Simulation summary

compound  space group  system  theory  remark  result  lab value
LuLa4Sc3Si4  C2/m  +0.5% uniaxial strain along [001]  GGA-PBEsol  -  D(E) averaged from about 0.4 eV below to about 0.4 eV above EF 1.092 states/eV per atom; energy relative to the unstrained structure 0.194 meV atom⁻¹; σ (uniaxial, tension positive) 0.568 GPa  -
MoPtS4  P-3m1  uniaxial ε_[0001] = +2%, ε⊥ = 0  GFN1-xTB (tight binding)  -  D(E) averaged from about 0.4 eV below to about 0.4 eV above EF 0.380 states/eV per atom  -
Ti3Fe6Sn2C  P-3m1  -  GGA-PBE  -  D(E) averaged from about 0.4 eV below to about 0.4 eV above EF 0.553 states/eV per atom  -
LiAlTaP3  Ama2  -  r²SCAN  -  D(E) averaged from about 0.4 eV below to about 0.4 eV above EF 0.258 states/eV per atom  -
Ir2NiCuAl8  C222  -  WC  -  D(E) averaged from about 0.4 eV below to about 0.4 eV above EF 0.425 states/eV per atom  -
La3RuAl2O9  P4/mmm  -  GGA-PBE  -  D(E) averaged from about 0.4 eV below to about 0.4 eV above EF 0.182 states/eV per atom; electron spin polarization in an energy window around EF -8.18 %  -
CoAgCu  P3m1  [11-20], [0001] shear strain component = +3%  GGA-PBEsol  -  D(E) averaged from about 0.4 eV below to about 0.4 eV above EF 0.847 states/eV per atom; largest single-site spin moment (m_max) 1.640 μ_B; energy relative to the unstrained structure 1.761 meV atom⁻¹; tangential stress 1.433 GPa  -
TiFe6Ge6  P6/mmm  -  GGA-PBE  -  D(E) averaged from about 0.4 eV below to about 0.4 eV above EF 0.880 states/eV per atom; electron spin polarization in an energy window around EF -16.76 %; largest single-site spin moment (m_max) 1.852 μ_B  ordered moment = 1.68 μB (for Fe, 2 K, powder neutron diffraction)
WVSn2S8  C2/m  uniaxial ε_[010] = +1.5%, ε⊥ = 0  LDA  -  D(E) averaged from about 0.4 eV below to about 0.4 eV above EF 0.467 states/eV per atom  -
Ti3VO8  C2/m  ε_[010] = -1.5%, uniaxial  r²SCAN  doubtful  D(E) averaged from about 0.4 eV below to about 0.4 eV above EF 0.173 states/eV per atom; electron spin polarization in an energy window around EF 93.44 %  -
MnFeNi2  Pmmm  (001) plane strained biaxially by -2.4%  GGA-PBEsol  -  D(E) averaged from about 0.4 eV below to about 0.4 eV above EF 0.981 states/eV per atom; largest single-site spin moment (m_max) 2.614 μ_B; energy relative to the unstrained structure 17.68 meV atom⁻¹; direction-averaged in-plane stress σip (positive for tension) -11.12 GPa  -
RbTe2Se6  R-3m  -  GGA-PBEsol  -  D(E) averaged from about 0.4 eV below to about 0.4 eV above EF 0.517 states/eV per atom  -